DFT results

Crystal; Symmetry; System; Functional; Remark; Calculated energy band gap [eV]; experiment
Hf₃Pd₂Al₃; P-62m; using the Hf₃Pd₂In₃ cell parameters; HSE03; -; 0.00; -
CdS; P3m1; -; evGW0@r²SCAN; -; 2.21; CdS (greenockite, P63mc): band gap 2.4 eV
Pt4CoNi; P4/nmm; -; DFT (r2SCAN); -; 0.00; -
Al3B2Sb5; I-4m2; -; B1WC; -; 0.90; -
MgZrTe2; P63/mmc; -; r²SCANh; -; 0.70; -
MgCd₃Se₄; P2₁/m; -; HSEsol; -; 0.59; -
PbBi₂Te₂Se₂; P2/m; uniaxial [100] strain of +1.5%; revTPSS; -; 0.42; -
LiLa2RuO6; P21/c; -; DFT (r2SCAN); -; 0.99; -
YCu₂Si₂; I4/mmm; under 16 GPa; DFT (r2SCAN); -; 0.00; -
MoRu12; Im-3; -0.75% biaxial strain in the (001) plane; DFT (PBEsol); -; 0.00; -
C₄Cl₃CoO₄Ge; R3; -; HSE06+D3(BJ); -; 4.63; -
palladium silicide (Pd₂Si); P-62m; (11-20)-plane biaxial strain: -3%; HISS; -; 0.00; unstrained Pd2Si (P-62m): band gap 0 eV (a metal, no gap)
Cd₅S₃SeTe; R3m; under 4 GPa; SOGGA11; -; 0.00; -
C2H4N2Te2; P21/c; -; HSE06+D3; -; 1.75; -
La₂Sc₂HfZrPt₄; C222; +4.5% shear deformation between [100] and [001]; MGGAC; -; 0.00; -
silver aluminate (AgAlO₂); P6₃/mmc; -; hybrid DFT (HSE06); -; 2.91; AgAlO2 (Pna21): band gap 2.95 eV (powder)
Y₃TaO₇; Cmcm; (010)-plane biaxial strain: -3%; GLLB-SC; -; 5.77; -
C10H10Cl2CdN6O2; P-1; at 3 GPa; rVV10; -; 2.20; -
Al₄Ni₃Ag; P-4m2; uniaxial [001] strain of +0.8%; DFT (PBEsol); -; 0.00; -
CuCr₂Te₄; Fd-3m; spin-parallel state; HSE12s; -; 0.00; -
MnZrO₃; R3c; +1.5% equibiaxial strain in (0001), other strain components zero; hybrid DFT (HSE06); -; 4.56; -
Nb₃TeCl₇; P3m1; -; rev-vdW-DF2; -; 0.69; -
CrPtPdNi; P2/m; -; r²SCAN+rVV10; not the ground state; 0.00; -
NaTiSe4; P21/c; +2% biaxial strain in the (010) plane; hybrid DFT (HSE06); -; 1.84; -
Mo2RhNi5; Amm2; -; hybrid DFT (HSE06); -; 0.00; -
SnIBr2; C2/m; -3% biaxial strain in the (001) plane; HSE06+D3; -; 2.91; -
NaAg₃HfTe₄; P-43m; +2.4% strain along the [001] axis, no transverse cell relaxation; hybrid DFT (HSE06); -; 2.33; -
Sn2PtS3Se3; P3m1; -0.5% uniaxial strain along [1-100]; TPSSh; -; 0.89; -
Mo6Pt7; R-3m; -; hybrid DFT (HSE06); -; 0.00; -
Ni₃SbI₃; Pm; -; hybrid DFT (HSE06); -; 0.00; -
Co₂InAg₃Ru₄; Amm2; -; hybrid DFT (HSE06); -; 0.00; -
Ga2Te5; I4/m; +3% uniaxial strain along [100], other dimensions held; GW (G₀W₀@HSE06); -; 1.90; Ga2Te5 (I4/m): smallest direct gap 1.36 eV (film, optical absorption corrected for scattering)